Calculated properties

compound & symmetry & theory & remark & result & lab value \\
\hline
hexagonal BaTiSi$_3$O$_9$ & P$\bar{6}$c2, hexagonal & DFT-LDA & - & unit-cell edge length a 6.557 Å; length of lattice vector c 9.746 Å & a = 6.6, c = 9.71 Å (benitoite) \\
orthorhombic lanthanum lutetium selenide La$_3$LuSe$_6$ & Pnnm, orthorhombic & vdW-DF-cx & - & unit-cell edge length a 14.579 Å; cell parameter along the b axis 17.507 Å; length of lattice vector c 4.142 Å & a = 14.62, b = 17.574, c = 4.154 Å (single crystal, 193 K, single-crystal X-ray diffraction, on the paper's own axes) \\
orthorhombic Pd(IO$_3$)$_2$ & Pbca, orthorhombic & HSE & - & unit-cell edge length a 6.231 Å; cell parameter along the b axis 6.407 Å; length of lattice vector c 14.753 Å & a = 5.839, b = 6.037, c = 15.071 Å (293 K, diffraction, on the paper's own axes) \\
Tl2Hg3Se4 & C2/c & r²SCAN0 & - & unit-cell edge length a 12.275 Å; cell parameter along the b axis 6.923 Å; length of lattice vector c 13.715 Å; β 114.87 degrees & - \\
cubic cesium tin iodide Cs$_2$SnI$_6$ & Fm$\bar{3}$m, cubic & vdW-DF-cx & - & unit-cell edge length a 11.556 Å & a = 11.653 Å (powder, diffraction) \\
Lu5Si3 & P63/mcm & revPBE & - & unit-cell edge length a 8.264 Å; length of lattice vector c 6.202 Å & a = 8.21 Å \\
FeB-type YNi & - & GGA-PBEsol & - & unit-cell edge length a 7.070 Å; cell parameter along the b axis 4.058 Å; length of lattice vector c 5.407 Å & a = 7.12 Å (single crystal, single-crystal rotation and Weissenberg X-ray photographs, on the paper's own axes) \\
delta-AuSn & P63/mmc & r²SCAN & - & unit-cell edge length a 4.351 Å; length of lattice vector c 5.623 Å & a = 4.323, c = 5.523 Å (NiAs (B8) type, powder, X-ray diffraction) \\
L12 ZrRh$_3$ & - & HSE & - & unit-cell edge length a 3.910 Å & a = 3.928 Å (Cu3Au-type, zirconium-rich limit of homogeneity range) \\
AgBiP2Se6 & R-3 & revTPSS & - & unit-cell edge length a 6.659 Å; length of lattice vector c 42.700 Å & a = 6.644, c = 39.636 Å (powder X-ray diffraction) \\
galenobismutite (PbBi$_2$S$_4$) & - & vdW-DF2 & it relaxed far from the starting structure & unit-cell edge length a 12.701 Å; cell parameter along the b axis 4.186 Å; length of lattice vector c 15.278 Å & a = 11.802, b = 4.076, c = 14.569 Å (diffraction, on the paper's own axes) \\
Heusler Pd$_2$ZrSn & - & MS2 & - & unit-cell edge length a 6.579 Å & a = 6.561 Å (cubic MnCu2Al-type full Heusler, 300 K, powder XRD) \\
cubic cadmium scandium sulfide CdSc$_2$S$_4$ & Fd$\bar{3}$m, cubic & GGA-PBEsol & - & unit-cell edge length a 10.668 Å & a = 10.733 Å (spinel) \\
tetragonal BiOCl & P4/nmm & DFT-LDA & - & unit-cell edge length a 3.851 Å; length of lattice vector c 7.169 Å & a = 3.887, c = 7.354 Å (bismoclite) \\
Pb & Fm-3m & LAK & - & unit-cell edge length a 5.204 Å & a = 4.93 Å (fcc, 298 K) \\
zinc-blende CdS & - & HSEsol & - & unit-cell edge length a 5.818 Å & a = 5.818 Å \\